DFT results

NW (#194), (0001) plane strained biaxially by -3% / PBEsol / average DOS within approximately ±0.2 eV of the Fermi level: 0.329 states/eV per atom / E(ε) − E(0): 50.89 meV per atom / direction-averaged in-plane stress σip (positive for tension): -28.34 GPa
Pt2W (#71) / PBE / lowest zone-centre optic mode frequency (negative when imaginary): 102.8 cm-1
Mo2ReS3Se3, 2D sheet, in-plane εxx = εyy = +1% / PW91 / average DOS within approximately ±0.2 eV of the Fermi level: 0.413 states/eV per atom
CdCuO4Sn2 (#99), under 3 GPa / LDA (remark: doubtful) / average DOS within approximately ±0.2 eV of the Fermi level: 0.150 states/eV per atom
NiAs-type MoN (#194) / PBEsol / formation enthalpy: -0.36 eV atom⁻¹ [experimental value: MoN (phase not stated): formation enthalpy -0.369 eV/atom]
Ca2P (R-3m), -1% biaxial strain in the (0001) plane / r2SCAN+D3(BJ) / average DOS within approximately ±0.2 eV of the Fermi level: 0.483 states/eV per atom / average vF: 3.640 10⁵ m/s / E(ε) − E(0): 1.768 meV per atom / direction-averaged in-plane stress σip (positive for tension): -0.798 GPa
HfSn3Te8 (#164) / CHGNet 0.3.0+D3(BJ) (machine-learned potential) / volume per atom: 30.1 A^3/atom
MoO6Re (#123), (001) plane strained biaxially by -1% / PBEsol / average DOS within approximately ±0.2 eV of the Fermi level: 0.148 states/eV per atom
MnP2Ru (#11), (100) plane strained biaxially by -1.5% / PBEsol / length of lattice vector a: 5.505 angstrom / unit cell dimension b: 2.909 angstrom / cell length c: 5.938 angstrom / ρ: 7.612 g/cm^3 / average nearest-neighbor distance ⟨dNN⟩: 2.276 angstrom / minimum distance from Mn to its nearest neighbors: 2.250 angstrom
B4CoFe3 (#6), uniaxial strain ∥ [001]: -2% / r²SCAN / length of lattice vector a: 4.003 angstrom / unit cell dimension b: 2.959 angstrom / cell length c: 5.331 angstrom / ρ: 7.094 g/cm^3 / average nearest-neighbor distance ⟨dNN⟩: 1.956 angstrom / minimum distance from Fe to its nearest neighbors: 2.109 angstrom
β-Sb2Te3 (#12), under 2 GPa / PBE+D3(BJ) / longest center-to-vertex distance in the Sb coordination polyhedron: 3.218 angstrom / volume change: -5.119 %
TlSbTe2 (R-3m) / PET-OMat-S (machine-learned potential) / lowest zone-centre optic mode frequency (negative when imaginary): 32.92 cm-1
BaSrTi2O6 (P4/mmm) / PBEsol / formation enthalpy: -3.21 eV atom⁻¹
Heusler Co2FeIn, under 3 GPa / PBE / volume per atom: 13.1 A^3/atom [experimental value: Co2FeIn (Fm-3m) at ambient pressure: volume 11.67 Å³/atom (diffraction)]
Bi2STe2, 2D sheet / PBE / length of lattice vector a: 4.307 angstrom / average nearest-neighbor distance ⟨dNN⟩: 2.994 angstrom / z_max − z_min of the atomic positions: 7.302 angstrom
As2CaMg2 (#164) / GLLB-SC / theoretical lowest direct bandgap: 3.089 eV
alpha-NaS (#189), under 0.5 GPa / LDA / theoretical lowest direct bandgap: 1.573 eV
B2Hf3 (#194) / AM05 / average DOS within approximately ±0.2 eV of the Fermi level: 0.653 states/eV per atom
BIn6N8Sc (#111) / LDA (remark: doubtful) / direction-averaged hole mass mh (harmonic mean): 1.415 m0
LaO6Y3 (#146) / r²SCAN / electron effective mass: 0.61 m0
Be8VZn4 (#139) / PBE / magnetic moment per atom: 0.00 Bohr magnetons per atom
HfO8Zr3 (#25) / SevenNet-0 (machine-learned potential) / volume per atom: 11.6 A^3/atom
CHfN2Ti2 (#71), under 16 GPa / PBE / longest center-to-vertex distance in the Ti coordination polyhedron: 2.175 angstrom / volume change: -5.402 %
Mo3N6TaW2 (#156), (11-20) plane strained biaxially by +1.5% / PET-OMAD-S (machine-learned potential) / volume per atom: 11.9 A^3/atom